At the DFT (PBEsol) level, Au2In3Sb in P-4m2 shows a volume per atom of 24.0 A^3/atom. At the PET-OMAD-S (machine-learned potential) level, MgZn2SSe2 in I-4m2 (+3% biaxial strain parallel to (100)) shows a volume per atom of 23.3 A^3/atom. At the DFT-LDA level, AgBi3O6 in P2/m shows a volume per atom of 14.9 A^3/atom. According to SevenNet-0 (machine-learned potential), Ti3Mo3Ge2Si in P-62m has a volume per atom of 15.6 A^3/atom. At the r2SCAN-L level, Cu2SiS3 in Cmc21 shows a volume per atom of 17.5 A^3/atom. At the rMS-RPBEl level, KClF6 in R-3 (remark: doubtful) shows a volume per atom of 18.1 A^3/atom. According to HSEsol, BaPd2Pt2Ag in Imm2 has a volume per atom of 18.7 A^3/atom. At the DFT (PBEsol) level, barium digermanide (BaGe2) in R-3m shows a volume per atom of 28.6 A^3/atom. When BaGe2 (I41/amd) is measured, the volume is 27.93 Å³/atom (diffraction). According to AM05, lithium aluminum disulfide (LiAlS2) in I-42d has a volume per atom of 19.9 A^3/atom. At the r2SCAN meta-GGA level, Ag2VPO6 in C2/m (at 4 GPa) shows a volume per atom of 11.6 A^3/atom. When Ag2VPO6 (C2/m) at ambient pressure is measured, the volume is 12.33 Å³/atom (diffraction). According to WC, MoCdInF6 in P312 has a volume per atom of 17.9 A^3/atom. At the DFT-LDA level, GaAl4P2As3 in Imm2 shows a volume per atom of 21.3 A^3/atom. According to PET-MAD-S 1.6 (machine-learned potential), SbGa2B2P5 in R3m (at 1.5 GPa) has a volume per atom of 17.7 A^3/atom. At the DFT (PBEsol) level, Rb2MoF4Br2 in I4/mmm shows a volume per atom of 23.7 A^3/atom. According to HSE06 hybrid DFT, MgCd2SSe2 in Cmc21 has a volume per atom of 26.8 A^3/atom. According to r2SCAN meta-GGA, AgAuTlBiCl6 in R3 has a volume per atom of 29.1 A^3/atom.